Task: estimate the PBEsol result for TiTa (No. 65) (+3% [100] uniaxial strain, lateral dimensions fixed).
Answer: computed bandgap energy 0.00 eV

Measurements on unstrained SrBi2O6 (P-31m) find an optical gap of 2.0 eV (diffuse reflectance).
Task: estimate the PBEsol result for SrBi2O6 (No. 162) (+3% [0001] uniaxial strain).
Answer: computed bandgap energy 1.35 eV

Q: What does HSE06 give for a two-dimensional crystal of W2S3Se (uniaxially strained in-plane by +0.5%, normal to a shortest lattice vector)?
A: The computed bandgap energy is 2.42 eV.

Q: What does PBE0@PBE give for Au2WS4 (No. 111)?
A: The computed bandgap energy is 1.97 eV.

Q: What does PBEsol give for Nb2WCN2 (No. 156) (+1.6% [0001] uniaxial strain, lateral dimensions fixed)?
A: The computed bandgap energy is 0.00 eV.

As measured, unstrained LaAlO3 (amorphous) has a band gap of 5.6 eV.
Q: What does rSCAN give for cubic lanthanum aluminium oxide ((111) biaxial strain, ε = -1.2%)?
A: The computed bandgap energy is 4.05 eV.

Q: What does PBEsol give for GaAl (No. 8) ([001]–[010] shear strain: +4.5%)?
A: The computed bandgap energy is 0.00 eV.

Q: What does revPBE+D3(BJ) give for SnCdO2 (No. 8) (Cm-type order, 33% pairs of dissimilar atoms)?
A: The computed bandgap energy is 0.00 eV.

Q: What does LDA give for rutile-type rhodium(IV) oxide (+0.75% [110] uniaxial strain)?
A: The computed bandgap energy is 0.00 eV.

Task: estimate the PBE0 result for Cd2SeTe (No. 156).
Answer: computed bandgap energy 1.65 eV

Q: What does HSE06@PBE give for Cs2AgYCl6 (Fm-3m)?
A: The computed bandgap energy is 5.48 eV.

Task: estimate the PBE result for AgAuSn2 (No. 164).
Answer: computed bandgap energy 0.00 eV

Measurements on unstrained SrCl2 (Fm-3m) find a band gap of 7.5 eV.
Task: estimate the HSE06@PBE result for strontium dichloride (No. 58) (at the lattice parameters of CaCl2).
Answer: computed bandgap energy 7.04 eV

In the lab, unstrained Fe (Im-3m) shows a band gap of 0 eV (a metal, no gap).
Task: estimate the revTPSS result for alpha-elemental iron ((001) biaxial strain, ε = +2%).
Answer: computed bandgap energy 0.00 eV

Task: estimate the PBE result for ScB2N3 (No. 63) (at 4 GPa).
Answer: computed bandgap energy 1.53 eV

Q: What does PBE give for YZnGaO4 (No. 160) (+1.6% biaxial strain in (10-10), no Poisson relaxation)?
A: The computed bandgap energy is 2.02 eV.

Task: estimate the PBEsol+D3(BJ) result for InGa6AlN8 (Cm) (-3% uniaxial strain along [100]).
Answer: computed bandgap energy 1.77 eV

Q: What does PBEsol give for InGa2As3 (C2221) (remark: doubtful: the gap is so narrow that the bands may be crossed or inverted)?
A: The computed bandgap energy is 0.06 eV.

Task: estimate the PBE result for LuSc5Ta2O14 (C2).
Answer: computed bandgap energy 3.45 eV

Q: What does HSE06@PBE give for InAl7N8 (P4/mmm) (+3% biaxial strain in the (001) plane, other dimensions held)?
A: The computed bandgap energy is 3.39 eV.

Q: What does PBE+D3(BJ) give for NbMoN2Cl2 (P-6m2)?
A: The computed bandgap energy is 0.00 eV.

Measurements on Bi (R-3m) find a smallest direct gap of 0.01 eV (semimetal, gap at L point, approximate).
Q: What does vdW-DF-C09 give for rhombohedral elemental bismuth?
A: The computed bandgap energy is 0.00 eV.

Experiment gives unstrained AlAs (F-43m) a band gap of 2.16 eV.
Task: estimate the LDA result for wurtzite aluminium arsenide (+3% biaxial strain in (0001), no Poisson relaxation).
Answer: computed bandgap energy 1.23 eV

Task: estimate the PBEsol result for a two-dimensional crystal of NbWSe4 (biaxially strained in plane by +0.5%).
Answer: computed bandgap energy 0.00 eV